First-principles data

Formula	Space group	System	Method	Remark	Result	experiment
cubic EuS (europium sulfide)	Fm-3m, #225	(001) slab, film 8.6 angstroms in thickness	PBE	doubtful: it includes the strain energy of another functional's geometry	surface energy 0.4 J/m2	-
alpha-NaFeO2-type potassium bismuth sulfide	-	-	PBE	-	volume 28 Å³ per atom	volume 27.18 Å³/atom (293 K, diffraction)
ZrGa2-type Al2Ti	-	(100) slab, film 7.9 angstroms in thickness	PBE	-	work function 4.2 eV	-
Sn5SiC6	P31m	B substituting for C (site 3 of 3), 1 in 18	PBE	-	calculated maximum bandgap in the neighbourhood of the Fermi energy 1.827 eV; calculated gap between the highest occupied and lowest unoccupied levels 0.000 eV	-
cubic barium titanium tin oxide Ba2TiSnO6	Fm-3m, #225	In substituting for Sn, on 1 of 4 sublattice sites	PBEsol	-	substitutional energy 2.1 eV	-
antiperovskite PbSr3O	Pm-3m, #221	-	PBE+D3(BJ)	-	frequency of the highest optical mode at Γ in the computed cell 251.6 cm-1	-
HfNiGe2	Pmn21	-	PBEsol	-	volume 16 Å³ per atom	-
L12 Co3Ti	-	(111) slab, film 6.1 angstroms in thickness	PBEsol	doubtful	N(E) within ~0.2 eV of E_F 1.047 states/eV per atom; electron spin polarization in an energy window around E_F -64.08 %	-
monoclinic chromium molybdenum oxide CrMoO6	Pm, #6	-	PBE+U	doubtful: it includes the strain energy of another functional's geometry	CrO3–MoO3 mixing energy (Ama2 endmembers as reference) 8.501 meV per atom	-
InAlN2	Cm	(010) surface, 8.3 Å film	HSE06@PBE	-	calculated direct band gap 2.117 eV	Al0.5In0.5N (alloy, wurtzite, P63mc): optical gap 2.56 eV (film, sputtered on sapphire, degenerate n-type 10^20-10^21 cm-3, Burstein-Moss shifted)
tetragonal In3AsSb2	I-4m2, #119	(100) slab, film 6.8 angstroms in thickness	WC	-	conduction band minimum below the vacuum level 4.4 eV	-
rhombohedral gallium vanadium carbide GaVC2	R3m, #160	(11-20) slab, film 4.9 angstroms in thickness	LDA	doubtful: it includes the strain energy of another functional's geometry	surface energy 2.3 J/m2	-
orthorhombic palladium nickel silicide PdNiSi2	Pmn2_1, #31	(010) slab, film 16.1 angstroms in thickness	r2SCAN	-	work function 4.9 eV	-
NaLaHfZrO6	I-4	-	mBJ	doubtful	electron effective mass m* 7.49 m0	-
O1-cobalt dioxide	P-3m1, #164	-	PBE+D3(BJ)	-	lattice parameter a 2.815 angstrom; average nearest-neighbor distance 1.876 angstrom	a = 2.822, c = 4.29 Å (powder, in situ X-ray diffraction)
orthorhombic FeTaO4 (iron(III) tantalate)	Cmcm, #63	-	PBE	-	maximum atom-resolved spin moment 4.028 μB	FeTaO4 (P42/mnm): ordered moment 2.96 μB (for Fe, 77 K)
trigonal tellurium	-	-	PBE	-	volume 34 Å³ per atom	volume 34.00 Å³/atom (diffraction)
rhombohedral nickel iron antimonide NiFeSb	R3m, #160	Co substituting for Ni, on 1 of 8 sublattice sites	vdW-DF	doubtful: it includes the strain energy of another functional's geometry	substitutional energy 0.1 eV	-
monoclinic As2Te3 (arsenic telluride)	C2/m, #12	2D slab, 2-layer	PBE0@PBE	-	calculated E_g 1.4 eV	bulk As2Te3 (C2/m): band gap 1.0 eV (298 K)
tetragonal Ti2BaAs2O	P4/mmm, #123	neutral Ti antisite on the As site, calculated in a cell of 24 atoms	PBEsol	-	N(E) within ~0.4 eV of E_F 0.763 states/eV per atom	-
orthorhombic SnSi2Ge3	Imm2, #44	(010) slab, slab thickness 6.1 Å, H-passivated	r2SCAN	-	calculated E_g 1.2 eV	-
hexagonal intermetallic Cu2AlSn	P-6m2, #187	neutral Cu antisite on the Al site, 32-site supercell, all Δμ = 0 relative to the elemental phases	PET-OMAD-S (machine-learned potential)	-	formation energy 1.1 eV	-
orthorhombic cadmium manganese telluride CdMnTe2	Pmn2_1, #31	(100) slab, film 9.2 angstroms in thickness	PBE	not the ground state	E_vac − E_VBM 4.8 eV	-
Cd3S2Se	P3m1	-	PBE	-	calculated E_g 0.7 eV	-